First-principles data

[HSE06 hybrid DFT] BaSrTiSnO6 [P4mm]: calculated energy gap = 3.32 eV
[DFT (PBE)] Si, 3 GPa: volume = 19.8 Å³ per atom; vs measured: Si (Fd-3m) at ambient pressure: volume = 20.02 Å³/atom (298 K, diffraction)
[HSE06 hybrid DFT] O3-NaCoO2 [R-3m], +2% uniaxial strain along [1-100]: calculated energy gap = 3.94 eV
[DFT-LDA] Cd4ZnSe5 [Imm2]: CBM effective mass = 0.04 m_e
[PBE0] perovskite CaMnO3 [Pnma], ferromagnetic: largest on-site spin moment = 2.909 μB; vs measured: CaMnO3 (orthorhombic perovskite, Pnma): ordered moment = 2.75 μB (for Mn)
[PBE+D3(BJ)] rock-salt KCl [Fm-3m]: calculated energy gap = 5.27 eV; vs measured: band gap = 8.4 eV (rocksalt)
[r²SCAN+rVV10] Pb2BiNbO6 [Pmm2]: CBM effective mass = 0.54 m_e
[PBE+D3(BJ)] HfSSe [P2/m], +1% [001] uniaxial strain, lateral dimensions fixed: calculated energy gap = 0.44 eV
[MACE-MPA-0 (machine-learned potential)] AuGa3 [Amm2]: lowest zone-center optical phonon frequency (negative if imaginary) = 33.32 cm^-1
[DFT (PBEsol)] Sc2GeSiO7 [Cm], -3% biaxial strain in the (001) plane: average in-plane stress (tensile positive) = -6.072 GPa
[PBE0] Ge2SbScTe5 [P3m1]: calculated direct band gap = 1.300 eV
[DFT (PBEsol)] BaMnPAs [I4/mmm], 0.5 GPa: largest on-site spin moment = 2.772 μB